{"compound": "TiMoReSe6", "space_group": "Cm", "method": "r²SCAN+rVV10", "mean atomic volume [A^3/atom]": 20.8}
{"compound": "WAu4", "space_group": "R-3m", "method": "PET-OMat-S (machine-learned potential)", "mean atomic volume [A^3/atom]": 17.4}
{"compound": "LaZn5", "space_group": "F-43m", "lab value": "LaZn5 (P6/mmm): volume = 18.36 Å³/atom (296 K, diffraction)", "method": "BEEF-vdW", "mean atomic volume [A^3/atom]": 19.9}
{"compound": "Fe6InSi", "space_group": "P-6m2", "method": "DFT-PBEsol", "mean atomic volume [A^3/atom]": 12.1}
{"compound": "C8H6O4", "space_group": "P-1", "lab value": "volume = 9.85 Å³/atom (298 K, diffraction)", "method": "HSE06+D3(BJ)", "mean atomic volume [A^3/atom]": 9.6}
{"compound": "Ru2AgNiAl4", "space_group": "P4mm", "method": "PET-OMat-S (machine-learned potential)", "mean atomic volume [A^3/atom]": 14.0}
{"compound": "CoZr4N5", "space_group": "I4/m", "system": "spins alternating (001) planes", "method": "DFT-HSE06", "mean atomic volume [A^3/atom]": 11.6}
{"compound": "Cd7BeS6Se2", "space_group": "P3m1", "system": "-2% biaxial strain in the (11-20) plane", "method": "DFT-HSE06", "mean atomic volume [A^3/atom]": 24.5}
{"compound": "NiWP2", "space_group": "P63/mmc", "method": "r²SCAN+rVV10", "mean atomic volume [A^3/atom]": 13.3}
{"compound": "Hg5ZnS2Te4", "space_group": "P3m1", "method": "Stillinger-Weber (force field)", "mean atomic volume [A^3/atom]": 29.6}
{"compound": "Ir2Cu3Al3", "space_group": "P3m1", "system": "(0001) biaxial strain, ε = +1.5%", "method": "DFT-PBEsol", "mean atomic volume [A^3/atom]": 14.4}
{"compound": "tetragonal bismuth ferrite", "system": "uniaxial [100] strain of +1.5%", "lab value": "unstrained BiFeO3 (R3c): volume = 12.48 Å³/atom (diffraction)", "method": "rev-vdW-DF2", "mean atomic volume [A^3/atom]": 13.2}
{"compound": "Mn5Fe", "space_group": "Cm", "system": "(100) biaxial strain, ε = +0.8%", "method": "DFT-PBEsol", "mean atomic volume [A^3/atom]": 10.3}
{"compound": "MgSn2HgSe4", "space_group": "P2/m", "method": "DFT-r2SCAN", "mean atomic volume [A^3/atom]": 24.8}
{"compound": "Ba5Bi2OTe", "space_group": "P4/mmm", "method": "DFT-HSE06", "mean atomic volume [A^3/atom]": 39.3}
{"compound": "YAuOSe", "space_group": "Cmme", "method": "DFT-r2SCAN", "mean atomic volume [A^3/atom]": 18.8}
{"compound": "Al (aluminum)", "space_group": "Pm-3n", "lab value": "Al (Fm-3m): volume = 16.60 Å³/atom (diffraction)", "method": "WC", "mean atomic volume [A^3/atom]": 16.8}
{"compound": "UPd2Ge2", "space_group": "I4/mmm", "method": "DFT-PBEsol", "mean atomic volume [A^3/atom]": 17.5}
{"compound": "SiCl2F3I", "space_group": "Cmce", "system": "under an applied pressure of 1 GPa", "method": "HSE06+D3(BJ)", "mean atomic volume [A^3/atom]": 21.0}
{"compound": "HfSe", "space_group": "P63/mmc", "method": "MACE-MPA-0 (machine-learned potential)", "mean atomic volume [A^3/atom]": 19.4}
{"compound": "Fe3Ir8", "space_group": "C2/m", "method": "MACE-MPA-0 (machine-learned potential)", "mean atomic volume [A^3/atom]": 13.9}
{"compound": "Cu2CdGeSe2Te2", "space_group": "C2", "method": "DFT-PBEsol", "mean atomic volume [A^3/atom]": 25.2}
{"compound": "AgBGe4N4", "space_group": "P-43m", "method": "DFT-r2SCAN", "mean atomic volume [A^3/atom]": 30.4}
{"compound": "Sr4ZnO5", "space_group": "I4", "method": "DFT-r2SCAN", "mean atomic volume [A^3/atom]": 16.0}